DFT results

compound, space group, experimental value, functional, result
Bi1 Cl1 Cs2 F4, Amm2, -, r2SCAN meta-GGA, average volume per atom 24 Å³ per atom
Au1 Mg2 P2, R-3m, -, r2SCAN meta-GGA, formation energy -0.2 eV/atom
Li1 Ni1 O4 Sn1, Imma, -, r2SCAN+U, magnetic moment 0.1 Bohr magnetons per atom
U2ZrP3, I4/mmm, -, DFT (PBE), site magnetic moment (max.) 1.60 Bohr magnetons; J_s 0.00 T; absolute spin polarisation at the Fermi level 0.0 %; energetic preference for ferromagnetism over the lowest-lying alternative ordering -22 meV per magnetic atom
Cs1 P1 Sr1, P4/nmm, -, r2SCAN+rVV10, ρ 3.65 g/cm3; formation energy with respect to competing phases -58 meV atom⁻¹; cohesive energy 3.02 eV/atom
GaPO4, C2221, "density = 3.26 g/cm³ (orthorhombic (pseudotetragonal), metastable modification, X-ray density); GaPO4 (P3121): band gap = 7.1 eV", r2SCAN0, "calculated smallest direct band-gap energy E_g,dir 7.94 eV; ρ 3.23 g/cm3; formation energy with respect to competing phases 8 meV atom⁻¹"
NaYO2, C2/c, -, DFT (PBE), calculated E_g 4.2 eV
Li2 O13 U4, I4/mmm, -, r2SCAN+U, magnetic moment 0.0 Bohr magnetons per atom
Si, P2/m, -, DFT (PBEsol), formation energy 0.1 eV/atom
Br2 C1 Cu2 O3, P2/c, -, r2SCAN+rVV10, "calculated smallest direct band-gap energy E_g,dir 0.72 eV"
Cu3Mg(OH)6Cl2, R-3m, -, r2SCAN+rVV10, ρ 3.48 g/cm3; formation energy with respect to competing phases -19 meV atom⁻¹; cohesive energy 3.90 eV/atom
LaHfF7, P21/m, -, r2SCAN meta-GGA, average volume per atom 13 Å³ per atom
Ge1 K1 Ni2 P1, Cm, -, r2SCAN meta-GGA, formation energy -0.4 eV/atom
Be3 La1 Pt2, P6/mmm, -, r2SCAN meta-GGA, formation energy -0.6 eV/atom
I1 O3, R-3, -, diffusion Monte Carlo on cohesion (with LDA's fixed nodes), DMC cohesive energy 2.07 eV/atom
Hg1 Te4 Tl2, I-4, -, r2SCAN+rVV10, magnetic moment 0.0 Bohr magnetons per atom